DFT results

monoclinic tantalum(V) fluoride (TaF5) (No. 9); r²SCAN+rVV10; volume 13 Å³ per atom; vs observed: TaF5 (C2/m): volume 14.23 Å³/atom (diffraction)
cubic francium indium gallium chloride (Fr2InGaCl6) (No. 225); r²SCAN+rVV10; per-atom electron population of the occupied In(5s) states 0.9; centre of gravity of the occupied In 5s states with respect to the top of the valence band -7.43 eV; per-atom electron population of the occupied In(5p) states 1.4; per-atom electron population of the occupied Ga(4s) states 1.9; centre of gravity of the occupied Ga 4s states with respect to the top of the valence band -2.85 eV; per-atom electron population of the occupied Ga(4p) states 1.0